{"formula": "SnCuNi2", "sg": "Amm2", "xc": "r2SCAN meta-GGA", "density of states within about 0.4 eV of the Fermi level [states/eV per atom]": 0.581}
{"formula": "cinnabar-type cadmium(II) telluride", "case": "arsenic dopant on a tellurium site (As_Te), 1/12 substitution", "xc": "GGA-PBEsol", "lattice constant a [Å]": 4.517, "lattice constant c [Å]": 10.07, "mean distance from the doped site to its 4 nearest neighbours [Å]": 2.592, "change in volume per atom [%]": -1.958}
{"formula": "M-yttrium orthoniobate", "case": "neutral antisite yttrium on the niobium sublattice (Y_Nb), 24-atom simulation cell", "xc": "LAK", "net spin moment of the cell [μB]": 2, "largest spin moment on one atom [μB]": 0.529}
{"formula": "Cd3ZnMg2O6", "sg": "Cm", "xc": "SevenNet-0 (machine-learned potential)", "transverse speed of sound in a polycrystal [km/s]": 2.358, "elastic Debye temperature [K]": 324.8}
{"formula": "cesium hexachlorotellurate (Cs2TeCl6)", "sg": "Fm-3m", "xc": "DFT-LDA", "lattice constant a [Å]": 10.08, "density [g/cm³]": 3.928, "mean distance to the nearest neighbour [Å]": 2.768, "shortest distance between two atoms [Å]": 2.540, "lab value": "a = 10.445 Å, density = 3.51 g/cm³ (cubic)"}
{"formula": "Ti3WTe6S2", "case": "sheet", "xc": "WC", "calculated band gap [eV]": 0.00}
{"formula": "SnSiO4", "sg": "P-421m", "xc": "HSE06 hybrid DFT", "calculated widest gap near the Fermi level [eV]": 3.519, "calculated gap between filled and empty levels [eV]": 3.519}
{"formula": "NiAs-type CuSn", "sg": "P63/mmc", "case": "(10-10) face, 7.1-Å-thick slab", "xc": "DFT-LDA", "remark": "doubtful", "work function [eV]": 4.28}